compound, symmetry, system, functional, remark, result, expt.
AuAlSiSe4, I-4, -, HISS, -, elastic constant C13 35.10 GPa; elastic constant C33 69.51 GPa; elastic constant C44 32.39 GPa; Poisson's ratio (Hill average) 0.257; longitudinal speed of sound in a polycrystal 3.715 km/s; transverse speed of sound in a polycrystal 2.124 km/s, -
Sn2Cr, "P6222, hexagonal", +0.75% isotropic strain within the (0001) plane, SevenNet-0 (machine-learned potential), -, volume 22 Å³/atom, unstrained Sn2Cr (Fddd): volume 19.68 Å³/atom (diffraction)
PtCo, "P-3m1, trigonal", +1% isotropic strain within the (0001) plane, PBEsol+SOC, -, "density of states within about 0.2 eV of the Fermi level 0.770 states/eV per atom; largest spin moment on one atom 1.839 μB; largest orbital moment on one atom, in size 0.085 μB", "unstrained PtCo (CuAuI type, P4/mmm): ordered moment 1.6 μB (for Co, atomically ordered)"
CuSO4, "C2/c, monoclinic", -, mBEEF, -, magnetic moment 0.2 μB/atom, -
FeMg6S6O2, "I4/mmm, tetragonal", -, PBEsol+SOC, -, "largest spin moment on one atom 1.858 μB; largest orbital moment on one atom, in size 0.027 μB", -
CaYPd4Si2P2, P4mm, +3% uniaxial strain along [110], PBEsol, -, volume 17 Å³/atom, -
Ag2BaGeSe4, "I-42m, tetragonal", -, PBEsol, -, volume 26 Å³/atom, Ag2BaGeSe4 (I222): volume 26.44 Å³/atom (diffraction)
Ti, "R-3m, rhombohedral", -0.8% [1-100] uniaxial strain, PBEsol, -, "density of states within about 0.2 eV of the Fermi level 1.233 states/eV per atom; mean Fermi velocity 2.747 10⁵ m/s; energy relative to the unstrained cell 0.463 meV/atom; uniaxial stress, positive in tension -0.933 GPa", -
Ti4Mo3, C2/m, -, PBEsol, -, volume 16 Å³/atom, -
Ta2Pd2AlIn, P-4m2, -, r2SCAN+rVV10, doubtful, electron effective mass 0.37 m_e, -
MgBi4O8, P-1, -, HSE06, -, calculated smallest direct gap 2.080 eV; median energy of the optical transitions 6.854 eV, -
ZnGeN2, "R-3m, rhombohedral", -, PBEsol, -, volume 13 Å³/atom, ZnGeN2 (Pna21): volume 11.40 Å³/atom (diffraction)
ZnAg3, "Pm-3m, cubic", lattice parameters set to Ag3Hg values, LDA, -, density of states within about 0.2 eV of the Fermi level 0.280 states/eV per atom; mean Fermi velocity 11.52 10⁵ m/s, -
Al3CuRh4, "R-3m, rhombohedral", -0.5% [1-100] uniaxial strain, PET-MAD-S 1.6 (machine-learned potential), -, "energy relative to the unstrained cell 0.241 meV/atom; uniaxial stress, positive in tension -1.267 GPa", -
chalcopyrite SnCdAs2, "I-42d, tetragonal", -0.75% isotropic strain within the (110) plane, r2SCAN, -, "energy relative to the unstrained cell 1.137 meV/atom; mean in-plane stress, positive in tension -0.778 GPa", -
CrB-type MnB, -, +1% isotropic strain within the (001) plane, r2SCAN, doubtful, volume 8 Å³/atom, "unstrained MnB (Pnma): volume 8.59 Å³/atom (300 K, diffraction)"
Zn2Ru4HfGe, "P4/mmm, tetragonal", -, HSE06, -, lowest optical phonon at the zone centre (negative if imaginary) 100.2 cm⁻¹, -
PtHf3Se8, "P1, triclinic", -3% isotropic strain within the (001) plane, rev-vdW-DF2, -, volume 23 Å³/atom, -
Ga5CoU, "P4/mmm, tetragonal", +2% [001] uniaxial strain, PBEsol, -, "density of states within about 0.2 eV of the Fermi level 0.708 states/eV per atom; energy relative to the unstrained cell 3.788 meV/atom; uniaxial stress, positive in tension 3.481 GPa", -
Co4N, Pm-3m, -, r2SCAN, -, bulk modulus 231 GPa, -
tetragonal InTlSe2, "I4/mcm, tetragonal", -, PET-OMAD-S (machine-learned potential), -, volume 27 Å³/atom, volume 27.77 Å³/atom (diffraction)
InTa2, "I4/mmm, tetragonal", -, r2SCAN+SOC, -, calculated band gap 0.0 eV, -
C4H24Cl2N8NiO8Te4, "P-1, triclinic", -, MGGAC, -, calculated band gap 0.0 eV, -
Pt6TaTi5, "Cmmm, orthorhombic", -, r2SCAN, -, density of states within about 0.4 eV of the Fermi level 0.867 states/eV per atom, -